{"compound": "AuCuSn2", "space_group": "#164", "method": "PET-OMAD-S (machine-learned potential)", "volume [Å³/atom]": 20.3}
{"compound": "ordered Zn0.5Cd0.5InAlO4", "space_group": "#44", "method": "DFT (r2SCAN)", "volume [Å³/atom]": 11.7}
{"compound": "C11b WSi2", "method": "DFT (PBEsol)", "volume [Å³/atom]": 13.3, "experiment": "volume 13.48 Å³/atom (diffraction)"}
{"compound": "Ge3SnSi2N8", "space_group": "Pm", "method": "DFT (PBEsol)", "volume [Å³/atom]": 12.5}